[r²SCAN] KPb₅F₁₁ in Amm2, No. 38: net moment = 0.00 μB/atom
[r²SCAN] KTl₃Cl₄ in P4/mmm, No. 123: electronic permittivity by r2SCAN = 4.30
[r²SCAN+U] Ba2VWO6 in P4/mmm: energy of formation = -2.81 eV/atom
[r²SCAN] Pd₄BiSb₁₂ in P1, No. 1: density = 8.02 g/cm³, energy above competing phases = 85 meV/atom, cohesive energy = 3.06 eV/atom, states at Fermi level = 0.39 per eV per atom
[PET-OMAD] ScZrN₂ in P4/mmm, No. 123: rise of pressure for each kelvin at fixed volume and 300 K by a learned potential = 3.88 MPa/K
[HSE06] Na₃Sn₂NbN₄ in P-3m1, No. 164: computed band gap = 1.92 eV
[PBE] KZr₂F₉ in P-3m1, No. 164: energy of formation = -3.61 eV/atom
[PBE] CdI₂ (cadmium iodide) in P-3m1, No. 164: net moment = 0.00 μB/atom
[r²SCAN] MnAlSi in I4mm, No. 107: shear modulus = 154 GPa, Young's modulus = 363 GPa
[rev-vdW-DF2] ThTe3 in Cmcm: energy of formation = -0.92 eV/atom
[r²SCAN+U] Li4Ni2Cr3O9 in C2: net moment = 0.67 μB/atom
[r²SCAN] Pb₂MoO₅ (dilead molybdate) in C2/m, No. 12: volume = 17.5 Å³/atom; vs lab value: volume = 16.98 Å³/atom (diffraction)